With BLYP, we obtain for Ni8GeSi7 in Cm (-0.8% biaxial strain in the (001) plane) a calculated band gap of 0.00 eV. Calculations on CaMg2Sb2 (calcium magnesium antimonide) in P-3m1, no. 164 (-0.5% uniaxial strain along [11-20]) with HSE06@PBE yield a calculated band gap of 1.44 eV. With DFT (LDA), we obtain for a 2D form of S3SeTi2 (+2% uniaxial strain along a shortest lattice vector) a calculated band gap of 0.40 eV. With DFT (LDA), we obtain for CaMgSi in Pnma (-2.25% biaxial strain in the (001) plane) a calculated band gap of 0.00 eV. In the lab, unstrained CaMgSi (Pnma) shows a band gap of 0.26 eV (photoemission). With hybrid DFT (HSE06), we obtain for zinc-blende SiGe in F-43m a calculated band gap of 1.18 eV. In the lab, Si0.5Ge0.5 (alloy, amorphous) shows an optical gap of 1.43 eV (film, hydrogenated a-Si,Ge:H, about 50 at.% Ge, magnetron sputtered, Tauc plot). With DFT-PBEsol, we obtain for Ag3SnP7 (silver tin phosphide) in P21/m, no. 11 (+2% biaxial strain in the (001) plane) a calculated band gap of 0.51 eV. With GFN1-xTB (tight binding), we obtain for ZrTi3O8 (zirconium titanium oxide) in C2/m, no. 12 a calculated band gap of 1.53 eV. With WC, we obtain for Mg3Zn5O8 (magnesium zinc oxide) in Pm, no. 6 (+2% biaxial strain in the (001) plane, other dimensions held) a calculated band gap of 1.49 eV. Calculations on TaWSi4 (tantalum tungsten silicide) in C2/m, no. 12 (-3% uniaxial strain along [100]) with BLYP yield a calculated band gap of 0.00 eV. Calculations on Al3B5N8 in Pmm2, no. 25 with HSE06@PBE yield a calculated band gap of 4.27 eV. With HSE06+D3(BJ), we obtain for Br4Cs6O in R-3c, no. 167 (+0.8% biaxial strain in the (0001) plane) a calculated band gap of 2.87 eV. Calculations on BaSrZr2O6 in P4/mmm with HSE06@PBE yield a calculated band gap of 5.12 eV. With DFT-PBE, we obtain for GeSi3Ti2 in C2, no. 5 a calculated band gap of 0.00 eV. With PBE+D3(BJ), we obtain for bromide of Millon's base (Hg2NBr) in R3m, no. 160 (at 2 GPa) a calculated band gap of 0.00 eV. Calculations on a 2D form of CaPb3I8 (calcium lead iodide) (+0.75% biaxial strain in its plane) with HSE06@PBE yield a calculated band gap of 3.40 eV. With LDA (VWN), we obtain for C40 tantalum disilicide a calculated band gap of 0.00 eV. In experiments on TaSi2 (P6222), the band gap is 0 eV (a metal, no gap).